{"compound": "intermetallic WRuPtPd", "space_group": "#47", "method": "DFT (PBEsol)", "remark": "without LO-TO splitting", "highest-frequency Γ mode without LO–TO splitting [1/cm]": 207}
{"compound": "BaSr₂MgO (barium strontium magnesium oxide)", "space_group": "#123", "method": "LAK", "calculated energy gap [eV]": 0.00}
{"compound": "Rb₂H₂Se", "space_group": "#15", "method": "DFT (PBEsol)", "remark": "doubtful", "hole effective mass (harmonic mean over directions) [m_e]": 2.725}
{"compound": "Bi₃SbSe₂Te₄", "space_group": "#160", "system": "-1.5% uniaxial strain along [1-100]", "method": "r2SCAN+D3(BJ)", "lowest zone-center optical phonon frequency (negative if imaginary) [1/cm]": 15.80}
{"compound": "TiAg2", "space_group": "P6/mmm", "method": "DFT (r2SCAN)", "DOS near EF (about ±0.2 eV) [states/eV per atom]": 0.795, "mean Fermi speed [10⁵ m/s]": 4.040, "Drude plasma energy ħω_p averaged over directions [eV]": 4.769, "basal-plane Drude plasma energy ħω_p [eV]": 4.230, "Drude plasma frequency for light polarized along c [eV]": 5.697, "⟨ρλ⟩ (orientational average) [10⁻¹⁶ Ω m²]": 9.906}
{"compound": "KLi₂Sb (potassium lithium antimonide)", "space_group": "#160", "method": "DFT (PBEsol)", "G_VRH [GPa]": 9.98, "E_VRH [GPa]": 25.24, "elastic stiffness coefficient c11 [GPa]": 57.59, "elastic stiffness coefficient c12 [GPa]": 8.76, "elastic stiffness coefficient c13 [GPa]": 0.86}
{"compound": "intermetallic AlSc₃Ru₂", "space_group": "#123", "system": "on the lattice of MgSc3Ru2", "method": "PBEsol+SOC", "calculated energy gap [eV]": 0.00}
{"compound": "ordered Sn₀.₂Si₀.₈C", "space_group": "#160", "method": "PET-OMat-S+D3(BJ) (machine-learned potential)", "elastic stiffness coefficient c44 [GPa]": 139.1, "Hill-averaged Poisson ratio": 0.174, "Vickers hardness predicted by an empirical model [GPa]": 23.70, "polycrystalline longitudinal sound velocity [km/s]": 9.657, "speed of sound (shear waves, polycrystal) [km/s]": 6.066, "θD from elastic constants [K]": 885.2}
{"compound": "Sb₂GeO₅", "space_group": "#36", "method": "DFT (r2SCAN)", "remark": "without LO-TO splitting", "highest-frequency Γ mode without LO–TO splitting [1/cm]": 910}
{"compound": "Zn6TiO8", "space_group": "Fm-3m", "system": "-0.75% uniaxial strain along [111]", "method": "PET-OMat-S (machine-learned potential)", "energy difference ΔE with respect to the unstrained lattice [meV per atom]": 0.343, "σ (uniaxial, tension positive) [GPa]": -1.313}
{"compound": "Li3YSc2S3Te3", "space_group": "P31m", "system": "+1.6% biaxial strain in the (10-10) plane", "method": "hybrid DFT (HSE06)", "c-axis lattice parameter [Å]": 7.001, "crystallographic density Dx [g/cm3]": 3.723, "⟨dNN⟩ [Å]": 2.556, "d_min(S–first shell) [Å]": 2.417, "distance from S to its farthest first-shell neighbor [Å]": 2.748, "perpendicular strain ε⊥ along the (101̄0) normal [%]": -0.899}
{"compound": "intermetallic TiIrZnCu", "space_group": "#216", "method": "hybrid DFT (HSE06)", "DOS near EF (about ±0.2 eV) [states/eV per atom]": 0.668, "mean Fermi speed [10⁵ m/s]": 4.531}
{"compound": "zircon-type lutetium vanadate", "space_group": "#141", "system": "+2% uniaxial strain along [110]", "method": "DD-RSH-CAM+SOC", "calculated Eg (direct) [eV]": 6.086, "experiment": "unstrained LuVO4 (I41/amd): band gap 3.79 eV (normal-incidence reflectance maximum)"}
{"compound": "2H-VTe2", "space_group": "P63/mmc", "method": "r2SCAN+rVV10", "DOS near EF (about ±0.2 eV) [states/eV per atom]": 0.294, "spin polarization P close to the Fermi level [%]": 72.47, "highest spin magnetic moment among all atomic sites [Bohr magnetons]": 1.321}
{"compound": "TiGaB", "space_group": "P-6m2", "method": "DFT (PBEsol)", "remark": "without LO-TO splitting", "highest-frequency Γ mode without LO–TO splitting [1/cm]": 642}
{"compound": "Hg4Zn2S3Se3", "space_group": "P3m1", "system": "-2.25% biaxial strain in the (0001) plane", "method": "LAK", "remark": "doubtful: the gap is so narrow that the bands may be crossed or inverted", "calculated Eg (direct) [eV]": 0.015}
{"compound": "Ag2LiRhH6", "space_group": "P-3m1", "method": "DFT (PBEsol)", "ΔHf [eV per atom]": -0.09}
{"compound": "Sc8SiC5", "space_group": "I-4", "method": "DFT (r2SCAN)", "crystallographic density Dx [g/cm3]": 3.516, "⟨dNN⟩ [Å]": 2.271, "unit cell dimension a [Å]": 7.471, "c-axis lattice parameter [Å]": 7.578, "C–neighbour distance averaged over the 4 closest atoms [Å]": 2.286, "Si–neighbour distance averaged over the 4 closest atoms [Å]": 2.508}
{"compound": "ZrSnSe₄ (zirconium tin selenide)", "space_group": "#10", "method": "rev-vdW-DF2", "remark": "without LO-TO splitting", "highest-frequency Γ mode without LO–TO splitting [1/cm]": 235}
{"compound": "intermetallic V₂Al₃", "space_group": "#12", "method": "DFT (PBEsol)", "remark": "without LO-TO splitting", "highest-frequency Γ mode without LO–TO splitting [1/cm]": 370}
{"compound": "intermetallic TiRh₅", "space_group": "#65", "system": "at 5 GPa", "method": "DFT (r2SCAN)", "distance from Ti to its farthest first-shell neighbor [Å]": 2.691, "relative volume change [%]": -1.832}
{"compound": "H₅NI₂", "space_group": "#44", "method": "PBEsol+D3(BJ)", "electron effective mass [m_e]": 0.31}
{"compound": "Cs2SeN2", "space_group": "R-3m", "method": "DFT (r2SCAN)", "ΔHf [eV per atom]": -0.79}
{"compound": "intermetallic Ca₂AgSn", "space_group": "#225", "method": "hybrid DFT (HSE06)", "ΔHf [eV per atom]": -0.53}